First-principles data

| formula | space group | case | theory | remark | highest zone-center phonon [cm-1] | experiment |
|---|---|---|---|---|---|---|
| actinium rhodium hydride AcRhH6 | R-3m, rhombohedral | - | HSE06 | without LO-TO splitting | 2011 | - |
| magnesium zinc telluride MgZn6Te7 | R3m, rhombohedral | - | PBEsol | without LO-TO splitting | 289 | - |
| SnS2 (stannic sulfide) | Fd-3m, cubic | [001]–[110] shear strain: +5.4% | r2SCAN | without LO-TO splitting | 329 | unstrained SnS2 (P-3m1): highest zone-centre phonon 339 cm⁻¹ (single crystal, room-temperature far-infrared reflectivity) |
| calcium nickel carbide CaNiC | P42/mmc, tetragonal | - | SevenNet-0 (machine-learned potential) | without LO-TO splitting | 989 | - |
| Zr-Au-Ga compound Zr2AuGa | Cmmm, orthorhombic | - | PET-OMat-S (machine-learned potential) | without LO-TO splitting | 220 | - |
| Sc-Pd-Zn compound ScPd2Zn2 | P-3m1, trigonal | - | PET-OMAD-S (machine-learned potential) | without LO-TO splitting | 240 | - |
| Mo-Ni compound MoNi | Pmma, orthorhombic | - | HSEsol | without LO-TO splitting | 261 | - |
| Hf-Zr-Cu compound HfZrCu | P4/mmm, tetragonal | - | PBEsol | without LO-TO splitting | 196 | - |
| francium lithium chloride Fr2Li3Cl5 | C2/m, monoclinic | - | PET-MAD-S 1.6 (machine-learned potential) | without LO-TO splitting | 368 | - |
| Mg-Pd-In-Sn compound MgPdInSn | P3m1, trigonal | - | HSE06 | without LO-TO splitting | 226 | - |
| calcium lanthanum sulfide CaLaS2 | P4/mmm, tetragonal | - | PBEsol | without LO-TO splitting | 278 | - |
| iridium tin telluride IrSnTe | P21/c, monoclinic | - | r2SCAN | without LO-TO splitting | 222 | - |
| Cs3TeO4F | P-43m | +3% biaxial strain in the (111) plane | PBEsol | without LO-TO splitting | 761 | - |
| Y2In2Se5S | Cm | -3% uniaxial strain along [001] | PET-OMat-S+D3(BJ) (machine-learned potential) | without LO-TO splitting | 284 | - |
| ordered PbHg2Se1.5S1.5 | P1, triclinic | +2% (001) biaxial strain | PBEsol | without LO-TO splitting | 268 | - |
| epsilon-indium(II) selenide | P-6m2, hexagonal | - | MACE-MPA-0+D3(BJ) (machine-learned potential) | without LO-TO splitting | 223 | highest zone-centre phonon 226 cm⁻¹ (Raman scattering) |
| ordered GaP0.125As0.625Sb0.25 | R3m, rhombohedral | - | r2SCAN | without LO-TO splitting | 358 | - |
| ordered Hf0.5Zr0.5O2 | P21/m, monoclinic | - | PBEsol | without LO-TO splitting | 948 | - |
| copper scandium telluride CuScTe2 | R3m, rhombohedral | - | r2SCAN | without LO-TO splitting | 290 | - |
| ZrMo4 | R-3m | - | PBEsol | without LO-TO splitting | 250 | - |
| HgO (mercury monoxide) | P3221, trigonal | +4.5% (11-20) biaxial strain | r2SCAN+D3(BJ) | without LO-TO splitting | 616 | - |
| scandium aluminum nitride Sc2AlN3 | I4/mmm, tetragonal | +2.25% strain along the [001] axis, no transverse cell relaxation | r2SCAN | without LO-TO splitting | 704 | - |
| ordered ZnSn0.5Si0.5As2 | I-42m, tetragonal | +1.6% biaxial strain parallel to (001), zero out-of-plane strain | HSE06 | without LO-TO splitting | 398 | - |
| Zr-In-Sn compound ZrInSn2 | P4/mmm, tetragonal | - | PET-OMAD-S (machine-learned potential) | without LO-TO splitting | 161 | - |
| CO2 | Pnma | - | PET-OMAD-S+D3(BJ) (machine-learned potential) | without LO-TO splitting | 2386 | CO2 (alpha-CO2 (cubic), Pa-3): highest zone-centre phonon 2344 cm⁻¹ (film, 65 K, infrared transmission spectroscopy) |
| MgGaTlSe2Te2 | C2, monoclinic | - | PET-MAD-S 1.6 (machine-learned potential) | without LO-TO splitting | 265 | - |
| LaTe2 (lanthanum ditelluride) | C2/m, monoclinic | uniaxial strain ε = +1.5% along [100] | PBEsol | without LO-TO splitting | 151 | - |
| magnesium lanthanum titanium oxide MgLa2TiO6 | R-3, rhombohedral | - | PBEsol | without LO-TO splitting | 719 | MgLa2TiO6 (P21/c): highest zone-centre phonon 722.2 cm⁻¹ (powder, Raman) |
| Sr3Ga2SnSi | Imm2 | +1.5% shear strain between [001] and [100] | PET-OMAD-S (machine-learned potential) | without LO-TO splitting | 276 | - |
| CsScCdCl6 | P312 | - | PBEsol | without LO-TO splitting | 308 | - |
| aluminum selenide Al2Se5 | C2/m, monoclinic | uniaxial strain ε = -1% along [010] | r2SCAN+D3(BJ) | without LO-TO splitting | 462 | - |
| silver sodium tin chloride AgNaSn2Cl6 | R3, rhombohedral | - | r2SCAN | without LO-TO splitting | 260 | - |